First-principles data

* Zr2MoAg (P4/mmm): r²SCAN formation energy -0.09 eV per atom
* mercury telluride (P4_2/mnm), +0.5% (001) biaxial strain: LDA calculated band gap 0.00 eV [lab value: unstrained HgTe (F-43m): band gap = 0.0 eV (300 K)]
* Ti6W3NiPd2 (Immm): SevenNet-l3i5 (machine-learned potential) transverse speed of sound in a polycrystal 2.052 km/s, elastic Debye temperature 277.5 K
* Na2MgSiS4 (I-42m): GGA-PBEsol formation energy -1.12 eV per atom
* Mn3Ga (Fm-3m): GGA-PBEsol density of states within about 0.2 eV of the Fermi level 1.111 states/eV per atom, mean Fermi velocity 1.515 10⁵ m/s, largest spin moment on one atom 2.593 μB [lab value: Mn3Ga (I4/mmm): ordered moment = 3 μB (powder, for Mn, neutron diffraction)]
* PdNO2Cl6 (Cmmm), 1.5 GPa: r2SCAN+D3(BJ) net magnetic moment 0.10 μB per atom
* Hf4N (Pm-3m): M06-SX density of states within about 0.2 eV of the Fermi level 0.563 states/eV per atom
* CdHg5S4Se2 (P1): rVV10 mean distance from Cd to its 2 nearest neighbours 2.608 Å
* ordered MgS0.5Te0.5 (R-3m): PET-OMAD-S (machine-learned potential) lowest optical phonon at the zone centre (negative if imaginary) 74.73 cm⁻¹
* moissanite-6H (silicon carbide): LDA lowest optical phonon at the zone centre (negative if imaginary) 145.2 cm⁻¹
* ScBiV2O8 (I-4m2): mBJ hole mass (harmonic mean over directions) 1.290 m_e
* IrInS (Pmn21): PET-OMat-S (machine-learned potential) shear modulus (Hill average) 51.53 GPa, Young's modulus (Hill average) 131.9 GPa, Poisson's ratio (Hill average) 0.280, longitudinal speed of sound in a polycrystal 4.136 km/s, transverse speed of sound in a polycrystal 2.286 km/s, elastic Debye temperature 284.0 K
* SrCaAu2Ga2 (P-3m1), uniaxial strain ∥ [1-100]: -1.5%: SevenNet-0 (machine-learned potential) (remark: without LO-TO splitting) highest zone-center phonon frequency 179 cm⁻¹
* Mg4RhPd2Au (R-3m): HSE06 density of states within about 0.2 eV of the Fermi level 0.371 states/eV per atom
* Zr4Ta4AgAu3 (I4mm): EAM (force field) (remark: doubtful: it relaxed to a cell whose proportions differ from the given one's by over 8%) volume 19.8 Å³ per atom
* cubic aluminum nitride (F-43m), [001], [110] shear strain component = +1.2%: GGA-PBEsol (remark: without LO-TO splitting) highest zone-center phonon frequency 653 cm⁻¹ [lab value: AlN (F-43m): highest zone-centre phonon = 646 cm⁻¹ (film, infrared spectroscopic ellipsometry)]